First-principles data

compound  space group  case  method  result  expt.
ClFO6Sc2Se2  Pm, No. 6  -  DFT-PBEsol  minimum optical phonon frequency ω_min at the Γ point (imaginary modes negative) 56.56 cm^-1; average high-frequency dielectric constant 3.465; static refractive index n(0) averaged over directions 1.861  -
GePtO4  I41md  -  DFT-PBEsol  minimum optical phonon frequency ω_min at the Γ point (imaginary modes negative) -32.49 cm^-1  -
Ni2Ge (dinickel germanide)  P63/mmc, No. 194  ε_biax = +2% in the (0001) plane, all other strains zero  hybrid DFT (HSE06)  minimum optical phonon frequency ω_min at the Γ point (imaginary modes negative) 93.03 cm^-1  -
MoNb2TaV2  Cmmm, No. 65  -  hybrid DFT (HSE06)  minimum optical phonon frequency ω_min at the Γ point (imaginary modes negative) 39.92 cm^-1  -
AlNiRuSc  F-43m, No. 216  -  GAM  minimum optical phonon frequency ω_min at the Γ point (imaginary modes negative) 200.4 cm^-1  -
Hf2AlN MAX phase  P63/mmc  -  DFT (r2SCAN)  minimum optical phonon frequency ω_min at the Γ point (imaginary modes negative) 60.34 cm^-1  -
Pt3W2  I4/mmm, No. 139  -  PET-OMat-S (machine-learned potential)  minimum optical phonon frequency ω_min at the Γ point (imaginary modes negative) 58.84 cm^-1  -
YZrCu2Al2  P-6m2  on the lattice of YZrCu2Ga2  DFT-PBEsol  minimum optical phonon frequency ω_min at the Γ point (imaginary modes negative) 87.69 cm^-1  -
CoNi4Pd  Cmmm, No. 65  biaxially strained by +0.75% in the (001) plane  DFT-PBEsol  minimum optical phonon frequency ω_min at the Γ point (imaginary modes negative) 150.6 cm^-1  -
Hf2N4Ta3  P-3m1, No. 164  -  SevenNet-0 (machine-learned potential)  minimum optical phonon frequency ω_min at the Γ point (imaginary modes negative) 34.40 cm^-1  -
RbBrF2  R-3m  -2.25% biaxial strain in the (0001) plane  vdW-DF-cx  minimum optical phonon frequency ω_min at the Γ point (imaginary modes negative) 82.27 cm^-1  -
Bi2O2Se (bismuth oxyselenide)  I4/mmm, No. 139  2.5 GPa  DFT-PBEsol  minimum optical phonon frequency ω_min at the Γ point (imaginary modes negative) 71.11 cm^-1; average κ_L at room temperature 3.980 W/mK; κ_L perpendicular to c at room temperature 4.828 W/mK; κ_L along the c axis at room temperature 2.285 W/mK; isotopically pure lattice thermal conductivity κ_pure at room temperature, averaged over x, y and z 4.026 W/mK  Bi2O2Se (I4/mmm) at ambient pressure: thermal conductivity = 1 W/(m K) (polycrystal, 295 K, measured total); Bi2O2Se (I4/mmm) at ambient pressure: thermal conductivity = 1.74 W/(m K) (single crystal, in the basal plane, 300 K, frequency-domain thermoreflectance), thermal conductivity = 0.92 W/(m K) (single crystal, along c, 300 K, frequency-domain thermoreflectance)
BIn3P4  R3m, No. 160  -  GFN1-xTB (tight binding)  minimum optical phonon frequency ω_min at the Γ point (imaginary modes negative) 31.67 cm^-1  -
AlNb6V  Cmmm, No. 65  -  DFT-PBEsol  minimum optical phonon frequency ω_min at the Γ point (imaginary modes negative) 99.73 cm^-1; EPC constant λ 0.872; electronic MFP λ_e (T = 300 K) 2.125 nm  -
Br2ClF4IK4  Amm2, No. 38  -  DFT-PBEsol  minimum optical phonon frequency ω_min at the Γ point (imaginary modes negative) 34.05 cm^-1; average high-frequency dielectric constant 2.833; static refractive index n(0) averaged over directions 1.683  -
MoSi4TaV2  Pmm2, No. 25  -  DFT-PBEsol  minimum optical phonon frequency ω_min at the Γ point (imaginary modes negative) 95.47 cm^-1; EPC constant λ 0.487; electronic MFP λ_e (T = 300 K) 4.434 nm  -